Task: estimate the r²SCAN result for orthorhombic Zr3SiP [Cmcm, #63].
Answer: density 5.569 g/cm³, mean distance to the nearest neighbour 2.554 Å, lattice constant a 3.705 Å, lattice constant b 11.57 Å, lattice constant c 9.259 Å and mean distance from the P site to its 6 nearest neighbours 2.531 Å

Q: What does PBEsol give for ilmenite-type calcium stannate (-4.5% isotropic strain within the (0001) plane)?
A: The electron effective mass is 0.39 m_e.

In experiments on FeCr2S4 (Fd-3m), the volume is 17.85 Å³/atom (diffraction).
Q: What does PBEsol give for cubic iron chromium sulfide (FeCr2S4) [Fd-3m, #227]?
A: The volume is 16 Å³/atom.

Task: estimate the N12-SX result for tetragonal Ga4NPAs2 [P-4m2, #115].
Answer: onset of strong absorption (10 per μm) 2.188 eV, reflectance at 589 nm 31.20 %, refractive index at 589 nm 3.484, extinction coefficient at 589 nm 0.388, refractive index at 193 nm 2.121 and extinction coefficient at 193 nm 2.893

Q: What does rigid-ion Morse (force field) give for tetragonal zirconia (ZrO2) [P42/nmc, #137] (applied [001]–[110] shear of +2.25%) (remark: doubtful)?
A: The energy relative to the unstrained cell is 1.934 meV/atom and the shear stress is 2.502 GPa.

Task: estimate the BEEF-vdW result for cubic NaPbCoH6 [F-43m, #216].
Answer: formation energy 0.1 eV/atom

In the lab, C3H6N2S (P21/c) at ambient pressure shows a volume of 9.55 Å³/atom (120 K, diffraction).
Q: What does HSE06+D3(BJ) give for monoclinic C3H6N2S [P21/c, #14] (at 1 gigapascals)?
A: The volume is 9 Å³/atom.

Task: estimate the PBEsol result for tetragonal MgScTi4Co6 [I4/mmm, #139] (at 5 gigapascals).
Answer: lattice constant a 4.129 Å, lattice constant c 17.93 Å, density 6.676 g/cm³, mean distance to the nearest neighbour 2.488 Å, shortest distance from Co to its first shell of neighbours 2.424 Å and longest distance from Co to its first shell of neighbours 2.920 Å

Task: estimate the PET-MAD-S 1.6 (machine-learned potential) result for monoclinic Hf2Pd3Au4 [C2/m, #12].
Answer: lowest optical phonon at the zone centre (negative if imaginary) 62.50 cm⁻¹

Q: What does DD-RSH-CAM give for SrMn2O8 [P-3m1]?
A: The calculated band gap is 4.8 eV.

Q: What does r²SCAN+D3(BJ) give for orthorhombic NbZr2Ru4Ge2Si2 [Immm, #71]?
A: The volume is 16 Å³/atom.

Task: estimate the PBEsol result for trigonal CaSbAsO6 [P-31m, #162].
Answer: electron effective mass 0.49 m_e